DFT results

Cs2GeTe2 (Ibam) by PBEsol -> heat of formation -0.67 eV atom⁻¹
C6H22Br4N2Sn (P-1) by HSE06+D3(BJ) (remark: doubtful: it includes the strain energy of another functional's geometry) -> heat of formation -0.38 eV atom⁻¹
PdS2Cl6 (P-1) by r2SCAN+rVV10 (remark: doubtful: it includes the strain energy of another functional's geometry) -> heat of formation -0.48 eV atom⁻¹
Bi2Ta2O7 (Fd-3m) by mBEEF (remark: doubtful: it includes the strain energy of another functional's geometry) -> heat of formation -2.06 eV atom⁻¹
Ca2Ru2Zn (Immm) by rev-vdW-DF2 -> heat of formation -0.05 eV atom⁻¹
GaCd3In4Zr8 (I4/mmm) by r²SCAN -> heat of formation -0.34 eV atom⁻¹
V7Co (Pm-3) by HSE06 (remark: doubtful: it includes the strain energy of another functional's geometry) -> heat of formation -0.01 eV atom⁻¹
AuCaAs (P-6m2) by PET-OMAD-S (machine-learned potential) -> heat of formation -0.83 eV atom⁻¹
Al3NiFe2 (P4/mmm) by PET-OMat-S (machine-learned potential) -> heat of formation -0.45 eV atom⁻¹
GaMo3C2 (P6_3/mmc) by PBEsol -> heat of formation -0.10 eV atom⁻¹
cubic potassium hexabromostannate (Fm-3m) by r²SCAN -> heat of formation -1.47 eV atom⁻¹; vs experiment: K2SnBr6 (phase not stated): formation enthalpy -1218 kJ/mol, or -1.4026 eV/atom (298 K)
Sc3HfZn4 (P4/mmm) by MACE-MPA-0 (machine-learned potential) -> heat of formation -0.33 eV atom⁻¹
rutile germanium dioxide by PBEsol (remark: doubtful: two programs disagree under PBEsol) -> heat of formation -1.75 eV atom⁻¹; vs experiment: formation enthalpy -580.1 kJ/mol (298.15 K)
Sr3PbHf2O9 (P-3m1) by MS-PBEl -> heat of formation -2.74 eV atom⁻¹
VCl3 (vanadium(III) chloride) (C2/m) by LDA (remark: doubtful: it includes the strain energy of another functional's geometry) -> heat of formation -1.41 eV atom⁻¹; vs experiment: VCl3 (R-3): formation enthalpy -573 kJ/mol (298 K)
Ti7As (I4/mmm) by PBEsol -> heat of formation -0.23 eV atom⁻¹